DFT results

Within r2SCAN+D4, rhombohedral PBr₃ (space group R3̄, No. 148) is found to have an enthalpy of formation of -0.39 eV per atom.

vacancy-ordered double perovskite Rb₂TeI₆ (space group P4/mnc, No. 128) was studied in r2SCAN+rVV10, where its density ρ equals 4.59 g cm⁻³, its signed distance to the hull of all other phases (positive above) equals -54 meV per atom and its energy of cohesion equals 2.32 eV per atom.

K2SnGeF6 (space group Pm) was studied in an optimally tuned hybrid with spin-orbit coupling, where its calculated band gap equals 6.83 eV.

ScPtIn (space group P-62m) was studied in PBE, where its enthalpy of formation equals -0.91 eV per atom.

Within r2SCAN+U+V (U and V by linear response), RbFeO2 (space group I-42d) (element: Fe) is found to have a r2SCAN+U+V max. site moment of 3.71 μB.

orthorhombic CsNaVSe₃ (space group Cmcm, No. 63) was studied in r2SCAN+rVV10, where its calculated band gap equals 0.95 eV.

tetragonal SnBrF (space group P4/nmm, No. 129) was studied in HSE06, where its calculated minimum direct energy gap equals 2.92 eV.

Within PBE, ScAuSi (space group P-6m2) is found to have an average volume per atom of 17.9 Å^3/atom. When it is measured, the volume is 17.42 Å³/atom (diffraction).

monoclinic Cs₂PdBiAs (space group P2₁/m, No. 11) was studied in r²SCAN, where its density ρ equals 5.75 g cm⁻³, its signed distance to the hull of all other phases (positive above) equals 17 meV per atom and its energy of cohesion equals 2.69 eV per atom.

cubic perovskite CaCoH₃ (double counting: fixed, kelvin: 600) was studied in PBEsol+DMFT at 600 K with a fixed double counting, where its percentage of magnetic-ion-derived states at the poorer edge of the DMFT gap E_g, reported as 0 if E_g is zero or set by a wide band equals 0.0 % and its average long-lived magnetic moment of the Co atoms from DMFT equals 0.7 μB.

cubic Li₃CuS₂ (space group Pn3̄m, No. 224) was studied in r2SCAN+rVV10, where its enthalpy of formation equals -1.16 eV per atom.

Within r²SCAN, cubic Mn₄Ni₃CuAs₄ (space group P4̄3m, No. 215) is found to have an enthalpy of formation of -0.36 eV per atom.

Within r²SCAN, rhombohedral Er₂NiSb₂ (space group R3m, No. 160) is found to have a density ρ of 8.79 g cm⁻³, a signed distance to the hull of all other phases (positive above) of 30 meV per atom and a total DOS at the Fermi energy of 0.13 per eV per atom.

Within PBE, rhombohedral LiRuF₆ (space group R3̄, No. 148) is found to have a magnetization M of 0.00 μ_B/atom.

monoclinic LaBi₃Fe₄O₁₂ (space group Pm, No. 6) was studied in r²SCAN, where its average volume per atom equals 12.0 Å^3/atom.

Within vdW-DF3-opt2, tetragonal BiOBr (space group P4/nmm, No. 129) is found to have an enthalpy of formation of -1.24 eV per atom. Experiment gives it a formation enthalpy of -297 kJ/mol.